formula & space group & system & theory & remark & result & experiment \\
\hline
rock-salt InN & Fm-3m & - & MACE-MPA-0 (machine-learned potential) & - & bulk modulus 171 GPa & bulk modulus 170 GPa \\
S3SeWZr & P3m1 & - & PBE+D3(BJ) & - & density of states within about 0.4 eV of the Fermi level 0.263 states/eV per atom & - \\
ordered Ca0.5Sr0.5RuO3 & Amm2 & - & DFT-PBEsol & - & volume 11.4 Å³ per atom & - \\
α-Sn & Fd-3m & - & DFT-PBE & - & Poisson's ratio (Hill average) 0.259; Vickers hardness (empirical estimate) 3.223 GPa; longitudinal speed of sound in a polycrystal 3.522 km/s; transverse speed of sound in a polycrystal 2.010 km/s; elastic Debye temperature 199.0 K & Debye temperature 210 K (gray); Sn (I41/amd): Poisson's ratio 0.36, Vickers hardness 5 kgf/mm², or 0.049 GPa (typical value), longitudinal speed of sound 3.32 km/s (polycrystal, 295 K), transverse speed of sound 1670 m/s (298 K, rolled) \\
Al3AsP2 & P3m1 & -0.5% uniaxial strain along [0001] & DFT-PBEsol & without LO-TO splitting & highest zone-center phonon 436 cm⁻¹ & - \\
IP2SrTa & Ima2 & - & DFT-PBE & - & density of states within about 0.2 eV of the Fermi level 0.272 states/eV per atom & - \\
CoPdGeSi & Pm & - & DFT-PBE & - & mean distance from the Pd site to its 10 nearest neighbours 2.641 Å & - \\
In3P2As & Cm & Cm order with 44% unlike pairs & DFT-PBEsol & - & energy relative to the Cm order with 50% unlike pairs 1.705 meV/atom & - \\
ordered Sn0.5GeSi1.5N4 & C2/m & +3.6% uniaxial strain along [100], other dimensions held & DFT-PBEsol & doubtful & static dielectric constant 17.3 & - \\
ordered CdSn0.5Ge0.5O3 & R3 & at 8 GPa & DFT-PBE & - & change in volume -4.748 % & - \\
CoPd & R-3m & at 6 GPa & DFT-PBEsol & - & volume 12.4 Å³ per atom & - \\
Ti4Co7Ge3Si3 & R3m & - & PET-OMat-S (machine-learned potential) & - & elastic constant C44 100.4 GPa; Poisson's ratio (Hill average) 0.249; longitudinal speed of sound in a polycrystal 6.795 km/s; transverse speed of sound in a polycrystal 3.928 km/s; elastic Debye temperature 555.2 K & - \\
LuGa2AlO6 & Cm & - & HSE06@PBE & - & theoretical smallest direct gap 4.776 eV & - \\
MnVO4 & Cmmm & - & DFT-PBE & doubtful: it includes the strain energy of another functional's geometry & formation energy -2.08 eV per atom & - \\
Zr4Al2CN & P-3m1 & on the lattice of Ti4Al2CN & DFT-PBEsol & - & density of states within about 0.2 eV of the Fermi level 0.489 states/eV per atom & - \\
Se2Te2WZr & P2/m & - & rVV10 & doubtful: it includes the strain energy of another functional's geometry & formation energy -0.45 eV per atom & - \\
Ba2F9NiPd & P2_1 & - & DFT-r2SCAN & - & magnetic moment 0.00 μB per atom & - \\
Fe2Ni3PdPt2 & Pmm2 & -1.5% uniaxial strain along [001] & DFT-PBEsol & - & magnetic moment 1.15 μB per atom & - \\
ordered Ta0.5Nb0.5N & P2/m & at 3 GPa & DFT-PBE & - & density of states within about 0.4 eV of the Fermi level 0.415 states/eV per atom & - \\
HfPtS4 & P2/m & +2.4% biaxial strain in the (100) plane, other dimensions held & LAK & - & theoretical smallest direct gap 1.435 eV & - \\
InLiS2 & P3m1 & - & DFT (LDA) & without LO-TO splitting & highest zone-center phonon 442 cm⁻¹ & InLiS2 (Pna21): highest zone-centre phonon 400.4 cm⁻¹ (single crystal, polarized infrared reflectivity fit) \\
ordered W0.5Mo0.5N & Pmm2 & -2% uniaxial strain along [100] & revTPSS & - & theoretical band gap 0.00 eV & - \\
BaMn2As2 & I4/mmm & - & DFT-PBE & not the ground state & magnetic moment 0.78 μB per atom & - \\
WMoSe3Te & P3m1 & - & PBE+D3(BJ) & - & theoretical band gap 0.64 eV & - \\
c-BN & - & - & PET-OMAD-S (machine-learned potential) & doubtful: it includes the strain energy of another functional's geometry & energy relative to the P63/mmc structure -38.37 meV/atom & - \\
Ga2TeSe & R3m & at 2 GPa & SevenNet-0+D3(BJ) (machine-learned potential) & without LO-TO splitting & highest zone-center phonon 290 cm⁻¹ & - \\
Ag2PtSn & F-43m & - & MACE-MPA-0 (machine-learned potential) & - & formation energy -0.14 eV per atom & - \\
Ag3In3Li2 & Cm & +3% biaxial strain in the (001) plane, other dimensions held & PBE+D3(BJ) & - & energy relative to the unstrained cell 13.90 meV/atom; mean in-plane stress, positive in tension 3.675 GPa & - \\
Te-I & - & - & PBE+D3(BJ) & - & bulk modulus 39 GPa & bulk modulus 24 GPa \\
CdHgZn2S4 & P3m1 & - & DFT-PBEsol & - & electron effective mass 0.08 electron masses & - \\
γ-N4Si3 & - & +1.5% biaxial strain in the (001) plane & DFT-PBEsol & - & theoretical band gap 2.99 eV & unstrained N4Si3 (γ, spinel, Fd-3m): band gap 5.05 eV \\
BaFe2P2 & I4/mmm & -3% biaxial strain in the (100) plane & DFT-PBE & - & density of states within about 0.2 eV of the Fermi level 0.479 states/eV per atom & - \\